First-principles data

We ran DFT-PBE on L12 PtFe3 and found that its lowest optical phonon at the zone centre (negative if imaginary) is 127.2 cm⁻¹. We ran DFT-PBE on Au2CuSn3 (Cmc21) (+2% equibiaxial strain in (001)) and found that its longest distance from Au to its first shell of neighbours is 3.084 Å and its strain normal to the (001) plane is -1.208 %. We ran DFT-PBE on Pb2TiSnO6 (Fm-3m) and found that its mean electron effective mass is 0.30 m_e. When Sb4SeTe5 (R-3m) is calculated with rev-vdW-DF2, the lattice constant a is 4.274 Å, the lattice constant c is 60.18 Å, the density is 6.301 g/cm³ and the mean distance to the nearest neighbour is 3.036 Å. When Sn2AsI (Pmc21) (uniaxially strained by -1.6% along [001]) is calculated with rev-vdW-DF2, the density of states within about 0.2 eV of the Fermi level is 0.211 states/eV per atom, the energy relative to the unstrained cell is 0.751 meV/atom and the uniaxial stress, positive in tension is -0.464 GPa. When LaLuAl2O6 (P-3m1) is calculated with DFT-PBE, the volume is 12.7 Å³/atom. We ran DFT-r2SCAN on Sr2TiRuO6 (P4/mmm) (-1.2% equibiaxial strain in (100)) and found that its density of states within about 0.2 eV of the Fermi level is 0.140 states/eV per atom, its spin polarisation near the Fermi level is -85.49 %, its largest spin moment on one atom is 1.422 μB, its energy relative to the unstrained cell is 4.834 meV/atom and its mean in-plane stress, positive in tension is -5.244 GPa. When Sc3AlGe (Pm-3m) is calculated with DFT-r2SCAN, the bulk modulus is 64 GPa. We ran DFT-PBE on a 2D form of Ga2SeS (strained +2% along both in-plane axes) and found that its mean electron effective mass is 0.18 m_e. When GaGeSbTe4 (I-4m2) is calculated with DFT-r2SCAN, the theoretical band gap is 0.00 eV. When rock-salt burnt lime (at a pressure of 9 GPa) is calculated with GW (G0W0@PBE), the theoretical band gap is 5.92 eV. When CaO (rocksalt, Fm-3m) at ambient pressure is measured, the band gap is 6.9 eV. We ran DFT-HSE06 on ScInN2 (R-3m) and found that its theoretical smallest direct gap is 3.788 eV. We ran WC on PbSbAsO6 (P312) (+1% equibiaxial strain in (0001)) and found that its theoretical band gap is 1.57 eV. We ran DFT-PBE on Sn2GeSiO8 (Cmm2) (+1.5% biaxial strain in the (010) plane) (remark: without LO-TO splitting) and found that its highest zone-center phonon frequency is 766 cm-1. We ran DFT-r2SCAN on MgNi4O6 (Cmcm) and found that its net magnetic moment is 0.55 μB/atom. We ran DFT-r2SCAN on MoAl5 (P6322) and found that its volume is 15.1 Å³/atom. When MoAl5 (P6322) is measured, the volume is 15.43 Å³/atom (diffraction).